[PBE+D3(BJ)] NbSeTe (space group P63mc, #186): volume = 23.3 Å³ per atom
[DFT (PBEsol)] Na2S (space group Pnma): volume = 21.1 Å³ per atom [experiment: Na2S (Fm-3m): volume = 23.39 Å³/atom (diffraction)]
[DFT (PBE)] MnPd4 (space group I4/mmm, #139): volume = 15.2 Å³ per atom
[PET-OMAD-S (machine-learned potential)] Zr3WRu2Si3 (space group Amm2), +1.5% biaxial strain in the (001) plane: volume = 16.1 Å³ per atom
[MACE-MPA-0 (machine-learned potential)] tetragonal perovskite SrRuO3 (space group I4/mcm, #140): volume = 12.5 Å³ per atom [experiment: SrRuO3 (Pnma): volume = 12.08 Å³/atom (diffraction)]
[DFT (PBE)] Hf2Ge2PI (space group P4mm, #99): volume = 20.7 Å³ per atom
[DFT-LDA] ordered Si0.5Ge0.5 (space group Pmma, #51): volume = 21.1 Å³ per atom
[DFT (PBE)] LiAgGa2Si2 (space group P-3m1): volume = 17.9 Å³ per atom
[SevenNet-l3i5 (machine-learned potential)] BiScO3 (space group Pnma, #62), -3% uniaxial strain along [100]: volume = 13.2 Å³ per atom [experiment: unstrained BiScO3 (C2): volume = 13.73 Å³/atom (diffraction)]
[PET-MAD-S 1.6+D3(BJ) (machine-learned potential)] ordered In0.5Sc0.5N (space group R3m, #160): volume = 14.9 Å³ per atom
[DFT (PBE)] In2GaP2As (space group P3m1, #156): volume = 25.6 Å³ per atom
[PET-MAD-S 1.6 (machine-learned potential)] Ta3NbC4 (space group R-3m), +1.5% biaxial strain in the (0001) plane: volume = 11.3 Å³ per atom
[revTPSS] ScIn2GaN4 (space group Cm): volume = 14.4 Å³ per atom
[GFN1-xTB (tight binding)] NbWMo2S8 (space group P3m1, #156), -0.75% uniaxial strain along [1-100]: volume = 17.1 Å³ per atom
[DFT (PBEsol)] β-MnO2, +2% uniaxial strain along [001]: volume = 9.1 Å³ per atom [experiment: unstrained MnO2 (P42/mnm): volume = 9.25 Å³/atom (diffraction)]
[rev-vdW-DF2] AuBr (space group P42/ncm, #138): volume = 27.7 Å³ per atom [experiment: volume = 28.02 Å³/atom (diffraction)]
[PBE+D3(BJ)] Cu2CdSnO4 (space group P-3m1, #164): volume = 12.9 Å³ per atom
[r2SCAN+D3(BJ)] Bi2Se (space group P-3m1, #164), +0.5% biaxial strain in the (0001) plane: volume = 31.0 Å³ per atom
[r2SCAN+D3(BJ)] simple cubic As: volume = 19.4 Å³ per atom [experiment: As (R-3m): volume = 21.30 Å³/atom (4 K, diffraction)]
[vdW-DF-C09] ordered Ta0.5Nb0.5WTe4 (space group P-6m2, #187): volume = 25.5 Å³ per atom
[r2SCAN meta-GGA] beta-Sn (space group I41/amd): volume = 27.5 Å³ per atom [experiment: volume = 27.06 Å³/atom (298 K, diffraction)]
[DFT (PBE)] Mg3Hg2ZnTe6 (space group P3m1, #156): volume = 34.4 Å³ per atom
[DFT (PBE)] GeSi2O6 (space group C222, #21), +1% biaxial strain in the (010) plane: volume = 15.0 Å³ per atom
[RPBE] Zn3As2 (space group Pn-3m): volume = 21.4 Å³ per atom [experiment: volume = 19.61 Å³/atom (diffraction)]
[DFT (PBEsol)] trigonal Te (space group P3121, #152): volume = 31.7 Å³ per atom [experiment: volume = 33.99 Å³/atom (diffraction)]
[PET-OMat-S (machine-learned potential)] MnCr2TiO6 (space group R3, #146): volume = 10.7 Å³ per atom
[DFT (PBE)] LaAlPAs (space group Pmm2, #25): volume = 29.1 Å³ per atom
[PET-MAD-S 1.6 (machine-learned potential)] Ga4B2N3Sb3 (space group Cm, #8): volume = 17.0 Å³ per atom
[PET-MAD-S 1.6 (machine-learned potential)] Ta2O5 (space group Cmmm), +2% biaxial strain in the (100) plane: volume = 14.2 Å³ per atom [experiment: unstrained Ta2O5 (Pmmm): volume = 12.73 Å³/atom (diffraction)]
[DFT (PBE)] Li3GeC2 (space group Imm2, #44): volume = 15.6 Å³ per atom
[PBE+U] Sr4RuMnO8 (space group Cmmm, #65): volume = 14.2 Å³ per atom
[r2SCAN meta-GGA] rock-salt TiC: volume = 10.2 Å³ per atom [experiment: volume = 10.13 Å³/atom (diffraction)]